Within DFT-r2SCAN, cubic antiperovskite SnCa3O is found to have a lattice parameter along the a axis of 4.818 Å, a D_calc of 3.786 g/cm3, a ⟨d_NN⟩ of 2.608 Å, a shortest bond length from Sn to its first coordination sphere of 3.407 Å and a maximum first-shell Sn–neighbour separation r_max of 3.407 Å. As measured, it has a = 4.827 Å (single crystal, 295 K, single-crystal X-ray diffraction). Within DFT-r2SCAN, NbMo2 [Cmcm] (at 6 GPa) is found to have a lattice parameter along the a axis of 3.169 Å, a b lattice parameter of 13.50 Å, a c-axis length of 4.478 Å, a D_calc of 9.874 g/cm3, a ⟨d_NN⟩ of 2.705 Å and a shortest bond length from Nb to its first coordination sphere of 2.743 Å. Sn2Ni2ScLa [P-3m1] (at 3 GPa) was studied in DFT-r2SCAN, where its lattice parameter along the a axis equals 4.409 Å, its c-axis length equals 7.234 Å, its D_calc equals 7.345 g/cm3, its ⟨d_NN⟩ equals 2.729 Å, its shortest bond length from La to its first coordination sphere equals 3.293 Å and its maximum first-shell La–neighbour separation r_max equals 3.617 Å. Within DFT-r2SCAN, Sr6Te2S3Se [C2] is found to have a lattice parameter along the a axis of 7.742 Å, a b lattice parameter of 13.41 Å, a c-axis length of 7.697 Å, a D_calc of 4.207 g/cm3, a ⟨d_NN⟩ of 3.054 Å and an interaxial angle β in the conventional cell of 109.1 degrees. InCuSiTe4 [I-4] was studied in DFT-r2SCAN, where its lattice parameter along the a axis equals 6.249 Å, its c-axis length equals 11.35 Å, its D_calc equals 5.371 g/cm3 and its ⟨d_NN⟩ equals 2.585 Å. GeSi7C2 [R3m] (biaxially strained by -3% in the (0001) plane) was studied in DFT-PBEsol, where its lattice parameter along the a axis equals 3.437 Å, its c-axis length equals 45.55 Å, its D_calc equals 3.135 g/cm3, its ⟨d_NN⟩ equals 2.106 Å, its shortest bond length from Si to its first coordination sphere equals 1.891 Å and its maximum first-shell Si–neighbour separation r_max equals 2.345 Å. Mg3AuPt2 [P4/mmm] (at 3 GPa) was studied in DFT-r2SCAN, where its lattice parameter along the a axis equals 3.020 Å, its c-axis length equals 10.34 Å, its D_calc equals 11.62 g/cm3, its ⟨d_NN⟩ equals 2.723 Å and its mean bond length between the Mg site and its 12 nearest neighbours equals 2.836 Å. Within DFT-PBEsol, Al2FeMn [P4/mmm] is found to have a lattice parameter along the a axis of 2.852 Å, a c-axis length of 5.909 Å, a D_calc of 5.691 g/cm3, a ⟨d_NN⟩ of 2.469 Å, a shortest bond length from Al to its first coordination sphere of 2.437 Å and a maximum first-shell Al–neighbour separation r_max of 2.852 Å. Within DFT-HSE06, ZnCaSrAs2 [Cmc2_1] (biaxially strained by -0.8% in the (100) plane) is found to have a lattice parameter along the a axis of 4.303 Å, a b lattice parameter of 16.53 Å, a c-axis length of 7.031 Å, a D_calc of 4.553 g/cm3, a ⟨d_NN⟩ of 2.748 Å and a shortest bond length from As to its first coordination sphere of 2.545 Å. Within DFT-r2SCAN, Ag4ScY [C2/m] (biaxially strained by +0.5% in the (010) plane) is found to have a lattice parameter along the a axis of 9.778 Å, a b lattice parameter of 3.602 Å, a c-axis length of 7.321 Å, a D_calc of 7.830 g/cm3, a ⟨d_NN⟩ of 2.925 Å and a shortest bond length from Y to its first coordination sphere of 3.026 Å. 15R-ZnS (uniaxially strained by -3% along [1-100]) was studied in DFT-r2SCAN, where its lattice parameter along the a axis equals 3.734 Å, its c-axis length equals 47.03 Å, its D_calc equals 4.184 g/cm3, its ⟨d_NN⟩ equals 2.315 Å, its shortest bond length from S to its first coordination sphere equals 2.315 Å and its maximum first-shell S–neighbour separation r_max equals 2.333 Å. Experimentally, unstrained ZnS (SiC-type polytype, c = 46.79 A, R3m) has a = 3.822, c = 46.79 Å. Experimentally, unstrained ZnS (wurtzite, P63mc) has a density of 4 g/cm³. Within DFT-r2SCAN, BaSi2 [P63mc] is found to have a lattice parameter along the a axis of 4.029 Å, a c-axis length of 11.38 Å, a D_calc of 4.017 g/cm3 and a ⟨d_NN⟩ of 2.726 Å. Experimentally, BaSi2 (orthorhombic BaSi2 type, Pnma) has a density of 3.68 g/cm³.